Computed values

crystal & symmetry & case & observed & theory & remark & highest optical phonon frequency at Γ [cm^-1] \\
\hline
SrSc$_{2}$HfO$_{6}$ & R3 & - & - & DFT (PBEsol) & without LO-TO splitting & 673 \\
Ba$_{2}$Li$_{3}$Ge & R$\bar{3}$m & - & - & PET-MAD-S 1.6 (machine-learned potential) & doubtful: it relaxed to a cell whose proportions differ from the given one's by over 8%; without LO-TO splitting & 315 \\
GeSi3 & P-4m2 & at 0.5 GPa & Si0.75Ge0.25 (diamond-type random alloy, Fd-3m): highest zone-centre phonon = 502 cm⁻¹ (film, 300 K, Raman scattering) & DFT (PBEsol) & without LO-TO splitting & 490 \\
PtSe & R3m & +3% isotropic strain within the (0001) plane & - & r2SCAN meta-GGA & without LO-TO splitting & 213 \\
AgLa$_{2}$Y & I$\bar{4}$m2 & - & - & PET-MAD-S 1.6 (machine-learned potential) & without LO-TO splitting & 121 \\
Nb$_{2}$PtAl$_{3}$ & Cmmm & - & - & r2SCAN meta-GGA & without LO-TO splitting & 343 \\
T′-La2CuO4 & I4/mmm & +3% biaxial strain in the (110) plane, other dimensions held & unstrained La2CuO4 (Cmce): highest zone-centre phonon = 684 cm⁻¹ (10 K, infrared reflectance with Kramers-Kronig analysis) & DFT (PBEsol) & without LO-TO splitting & 458 \\
La2PtTe & R-3m & - & - & HSE06 hybrid DFT & without LO-TO splitting & 143 \\
VPd$_{2}$Cu & P4/mmm & - & - & r2SCAN meta-GGA & without LO-TO splitting & 261 \\
TiRe$_{3}$S$_{5}$Te$_{3}$ & P3m1 & - & - & r²SCAN+D3(BJ) & without LO-TO splitting & 413 \\
ordered Hf$_{0.25}$Zr$_{0.5}$Ti$_{0.25}$O$_{2}$ & Pm & +3% isotropic strain within the (001) plane & - & r2SCAN meta-GGA & without LO-TO splitting & 954 \\
ordered ScSe$_{0.5}$S$_{0.5}$ & R$\bar{3}$m & - & - & HSE06 hybrid DFT & without LO-TO splitting & 356 \\